First-principles data

According to r²SCAN+rVV10, Janus SnSSe (remark: doubtful: it includes the strain energy of another functional's geometry) has an energy of formation of -0.51 eV per atom. At the vdW-DF-cx level, Ba2Zr2Ti3O12 [R-3] shows a computed band gap of 2.97 eV. At the rVV10 level, ReMo3O12 [Pm] shows an energy of formation of -1.99 eV per atom. According to DFT-PBEsol, InSbOF5 [C2/m] ([001]–[010] shear strain: +4.5%) (remark: doubtful) has a hole mass (harmonic mean over directions) of 2.187 m_e. At the DFT-PBEsol level, TiSiC2 [P3m1] shows a volume of 11.6 Å³ per atom. According to DFT (r2SCAN), Ir2NiCoAl8 [C222] has a density of states within about 0.4 eV of the Fermi level of 0.440 states/eV per atom. According to DFT (LDA), Mg2SnS4 [Pnma] (+2.4% uniaxial strain along [010]) has a computed smallest direct gap of 1.787 eV. When unstrained Mg2SnS4 (orthorhombic, Pnma) is measured, the band gap is 2.05 eV (approximate). According to MACE-MPA-0 (machine-learned potential), orthorhombic barium germanate has an energy relative to the Pm-3m structure of -236.5 meV/atom. At the DFT-PBEsol level, Ga3P2N [Cmc21] shows a mean electron mass of 0.35 electron masses. At the DFT (LDA) level, HgZnS2 [R-3m] (remark: without LO-TO splitting) shows a top optical phonon of 266 cm⁻¹. According to CHGNet 0.3.0 (machine-learned potential), MoW2N3 [I4/mmm] has a volume of 10.6 Å³ per atom. According to DFT-PBEsol, Ba2SbI [P3m1] (remark: without LO-TO splitting) has a top optical phonon of 113 cm⁻¹. At the DFT (LDA) level, In3Ga2P5 [I-4m2] shows a mean electron mass of 0.08 electron masses. According to PET-OMAD-S (machine-learned potential), Hf3Si5C4Ge4 [Pm] has a lowest optical phonon at the zone centre (negative if imaginary) of 37.98 cm⁻¹. At the TPSS level, CaPbTe2 [P4/mmm] (biaxial ε∥ = +2.4%, (001) plane) shows a computed smallest direct gap of 1.130 eV. At the MACE-MPA-0 (machine-learned potential) level, Sc2TaNbO8 [C2] shows a shear modulus (Hill average) of 64.34 GPa, a Young's modulus (Hill average) of 169.2 GPa, a highest zone-centre vibration of the computed cell of 818.5 cm⁻¹, an energy relative to the P2 order with 75% unlike pairs of 40.40 meV/atom, a Poisson's ratio (Hill average) of 0.315 and a longitudinal speed of sound in a polycrystal of 6.515 km/s. According to rev-vdW-DF2, SrMn2Sb2 [P-3m1] (remark: not the ground state) has a density of states within about 0.2 eV of the Fermi level of 1.144 states/eV per atom, a spin polarisation near the Fermi level of -43.62 % and a largest spin moment on one atom of 2.980 μB. At the GFN1-xTB (tight binding) level, rutile TiO2 [P42/mnm] (+1% biaxial strain in the (001) plane, other dimensions held) shows a computed smallest direct gap of 1.508 eV. As measured, unstrained TiO2 (rutile, P42/mnm) has a smallest direct gap of 3.2 eV. According to DFT-PBEsol, chalcopyrite CdSiAs2 [I-42d] has a hole mass (harmonic mean over directions) of 0.105 m_e. At the PET-OMat-S (machine-learned potential) level, aluminum tantalate [Cmc2_1] (biaxial ε∥ = +1.5%, (001) plane) shows an energy relative to the unstrained cell of 4.930 meV/atom and a mean in-plane stress, positive in tension of 4.385 GPa. According to rev-vdW-DF2, PbSnS2 [P4mm] has a density of 6.360 g/cm³, a mean distance to the nearest neighbour of 2.778 Å, a lattice constant a of 5.002 Å and a mean distance from the Pb site to its 4 nearest neighbours of 2.858 Å. In the lab, PbSnS2 (teallite, Pnma) shows a density of 6.36 g/cm³ (measured on mineral). At the DFT-PBEsol level, Cu3Ni [Pm-3m] (remark: doubtful) shows a transverse speed of sound in a polycrystal of 2.529 km/s and an elastic Debye temperature of 380.1 K. At the HSE06@PBE level, 6H-cadmium iodide [P-3m1] ((0001) plane strained biaxially by +3%, remaining dimensions unchanged) shows a computed smallest direct gap of 3.138 eV. Experiment gives CdI2 (P63mc) a smallest direct gap of 3.8 eV (at an unstated temperature, by optical reflectivity, on a single crystal). According to DFT (LDA), InGa7Te3Se5 [P3m1] ([11-20]–[0001] shear strain: +3.38%) has an energy relative to the unstrained cell of 0.720 meV/atom and a shear stress of 0.256 GPa.